Simulation summary

rock-salt SrS by HSE06@PBE -> computed direct band gap 3.995 eV; vs measured: smallest direct gap = 4.83 eV (NaCl type, single crystal, 2 K, direct gap at X point)
NaPt3B [P6/mmm, hexagonal] by PW91 -> E_f -0.45 eV per atom
LuTaO4 [P-4m2] by GGA-PBE (remark: doubtful) -> average electron effective mass 0.69 m_e
In3As2Sb [Cm, monoclinic], Cm order with 50% unlike pairs by AM05 (remark: doubtful: it includes the strain energy of another functional's geometry) -> energy per atom referenced to the Cm-ordered phase with 44% unlike pairs -3.784 meV atom⁻¹
ZrPdSn [F-43m, cubic], +1.5% biaxial strain in the (111) plane by GGA-PBEsol -> V/N 21.3 A^3/atom; vs measured: unstrained ZrPdSn (F-43m): volume = 21.05 Å³/atom (diffraction)
Mn2OS [P2_1/m, monoclinic], -2.4% biaxial strain in the (100) plane by GGA-PBEsol -> largest O–ligand distance in the first coordination shell 2.144 Å, strain along the (100) plane normal 2.166 %
IF3 [Cmc2_1, orthorhombic], +4.5% shear strain between [001] and [010] by DFT-LDA -> average electron effective mass 3.07 m_e
Si3C2Ge [I-4m2, tetragonal] by GGA-PBE -> lattice parameter a 3.282 Å, lattice constant c 14.92 Å, crystal density 3.739 g cm⁻³, average nearest-neighbour interatomic distance 2.002 Å
Pd2NiPtGe4 [Pm] by SevenNet-0 (machine-learned potential) -> V/N 15.9 A^3/atom
RuIr2Co [C2/m, monoclinic], -1.6% biaxial strain in the (001) plane by BLYP -> magnetization M 0.26 μB/atom
cotunnite SrF2, +2.4% shear strain between [001] and [010] by GGA-PBE -> computed energy gap 6.96 eV
Cr2AlGaO6 [R3, rhombohedral] by GGA-PBEsol (remark: not the ground state; doubtful) -> average electron effective mass 2.55 m_e
MgCdAl4O8 [F-43m, cubic] by GGA-PBEsol -> computed direct band gap 3.392 eV
Sn4Si4C5Ge3 [P3m1, trigonal], +1.2% biaxial strain in the (0001) plane by rev-vdW-DF2 -> DOS within ~0.4 eV of E_F 0.158 states/eV per atom, strain-induced change in total energy 3.295 meV atom⁻¹, avg. in-plane stress (+ = tension) 2.560 GPa
hexagonal YH3O3 by MACE-MPA-0 (machine-learned potential) -> V/N 8.8 A^3/atom; vs measured: volume = 8.59 Å³/atom (diffraction)
YSc2GaN4 [I4/mmm, tetragonal] by GGA-PBEsol -> E_f -1.45 eV per atom
TaNb2SbO10 [Pm, monoclinic] by r²SCAN -> crystal density 5.562 g cm⁻³, lattice parameter a 3.874 Å, b lattice parameter 3.844 Å, lattice constant c 13.00 Å, β (conventional cell) 90.09 °, average distance from the Sb site to its 5 nearest neighbors 1.955 Å
monoclinic CaC2-II by r²SCAN -> computed direct band gap 3.003 eV
Ge7C [P-43m, cubic] by r²SCAN -> computed energy gap 0.00 eV
Mg2HgZnSe4 [P4mm, tetragonal] by GGA-PBEsol -> crystal density 6.146 g cm⁻³, average nearest-neighbour interatomic distance 2.626 Å, lattice parameter a 3.783 Å, lattice constant c 11.90 Å, mean first-shell distance ⟨R⟩ for the Se site 2.682 Å
Pb2BiNbO6 [P4/mmm, tetragonal] by GGA-PBEsol -> DOS within ~0.2 eV of E_F 0.217 states/eV per atom
In4O4SeS [P-6m2], +1% biaxial strain in the (0001) plane by SevenNet-0 (machine-learned potential) -> V/N 16.0 A^3/atom
NbAs [I4_1md, tetragonal], +3.6% uniaxial strain along [001], other dimensions held by GGA-PBEsol -> computed energy gap 0.00 eV; vs measured: unstrained NbAs (I41md): band gap = 0 eV (metallic, no gap)
Ga5Al2SbAs6 [R3m, rhombohedral] by GFN1-xTB (tight binding) -> V/N 24.0 A^3/atom